| Compound | Space group | System | lab value | Theory | Remark | Result |
|---|---|---|---|---|---|---|
| orthorhombic ordered SnS1.5Te0.5 | #46 | neutral vacant S site (site 1 of 2), 24 atoms per supercell, pure elements as reference | - | PBE+D3 | doubtful: it includes the strain energy of another functional's geometry | formation energy 1.28 eV |
| trigonal Pb3Si2GeC6 | #157 | - | - | PET-MAD-S 1.6+D3(BJ) (machine-learned potential) | - | bulk modulus 129 GPa |
| nickeline (nickel arsenide) | - | (11-20) surface, slab thickness = 7.3 Å | - | DFT-LDA | - | density of states within about 0.4 eV of the Fermi level 0.639 states/eV per atom |
| monoclinic BiSb3Se2Te4 | #8 | freestanding sheet, number of layers: 2 | - | RPBE+D3 | - | hole mass (harmonic mean over directions) 0.303 m_e |
| trigonal NiCoAsSb | #156 | (11-20) surface, slab thickness = 5.6 Å | - | DFT (PBEsol) | - | surface energy 1.33 J/m² |
| Au | R-3m | - | Au (Fm-3m): volume 16.96 Å³/atom (diffraction) | MACE-MPA-0 (machine-learned potential) | - | volume 18.2 Å³ per atom |
| ordered InTe0.5Se0.5 | - | P atom occupying a Te lattice site in a sheet, x_P = 25% | - | PBE+D4 | doubtful | ionization energy 5.37 eV |
| Nb2O5 | Pmmn | (010) surface, 6.4 Å film | Nb2O5 (phase not stated): ionisation energy 7.79 eV | DFT (PBEsol) | - | ionization energy 5.82 eV |
| monoclinic BiSb5Se2Te7 | #8 | freestanding sheet, number of layers: 2 | - | rev-vdW-DF2 | doubtful | electron affinity 4.87 eV |
| tetragonal Ir3V | #139 | neutral vanadium-on-Ir antisite (site 1 of 2), 32-site supercell | - | r2SCAN+SOC | - | density of states within about 0.4 eV of the Fermi level 0.745 states/eV per atom |
| cubic Al12Ta | #204 | - | - | PET-OMat-S (machine-learned potential) | - | formation energy -0.07 eV per atom |
| Nb3VO8 | C222 | - | - | DFT (PBEsol) | - | volume 11.2 Å³ per atom |
| monoclinic PtSnS4 | #10 | freestanding sheet, 1 ML | - | SevenNet-l3i5+D3(BJ) (machine-learned potential) | - | formation energy -0.38 eV per atom |
| tetragonal CuZrSiAs | #129 | Ge atom occupying a Si lattice site, 25% Ge-doped, at a (001) biaxial strain of +2% (ordered structure's axes) | - | DFT (PBEsol) | - | density of states within about 0.4 eV of the Fermi level 0.216 states/eV per atom |
| rutile magnesium fluoride | - | with +1.5% equibiaxial strain applied parallel to (001) | unstrained MgF2 (P42/mnm): optical gap 11.8 eV (single crystal, approximate one-photon absorption edge) | AM05 | - | calculated widest gap near the Fermi level 6.601 eV; calculated gap between filled and empty levels 6.601 eV |
| monoclinic Pt3Pd5GeSi7 | #6 | - | - | DFT (PBEsol) | - | density of states within about 0.4 eV of the Fermi level 0.279 states/eV per atom; energy of mixing from Pt8GeSi7 and Pd8GeSi7 in the Pm structure -8.600 meV/atom |
| fct iron platinum | - | (101) surface, slab thickness = 17.5 Å | - | DFT (PBE) | doubtful: it includes the strain energy of another functional's geometry | surface energy 1.93 J/m² |
| rhombohedral NiRuGe4 | #166 | - | - | r2SCAN meta-GGA | - | density of states within about 0.4 eV of the Fermi level 0.452 states/eV per atom |
| trigonal ordered In0.5Al0.5N | #156 | neutral vacant Al site, 36-site supercell | - | r2SCAN meta-GGA | - | net spin moment of the cell 3.001 μB; largest spin moment on one atom 0.492 μB |
| 2H-WSSe | #186 | freestanding sheet, number of layers: 3 | - | DFT-LDA | doubtful | ionization energy 4.04 eV |
| monoclinic Pt3IrSi4 | #6 | neutral vacant Ir site, 32 atoms per supercell, pure elements as reference | - | PET-MAD-S 1.6 (machine-learned potential) | - | formation energy 2.24 eV |
| copper | - | (111) slab, roughly 8 Å in thickness, outermost Cu sites occupied by Pd | - | DFT-LDA | doubtful | work function 5.56 eV |
| Tl2SnCl6 | Fm-3m | - | volume 27.53 Å³/atom (diffraction) | DFT (PBEsol) | - | volume 26.7 Å³ per atom |
| monoclinic ordered Ge0.75Si0.25O2 | #3 | neutral F interstitial, 24-site supercell | - | RPBE | - | net spin moment of the cell 1 μB; largest spin moment on one atom 0.506 μB |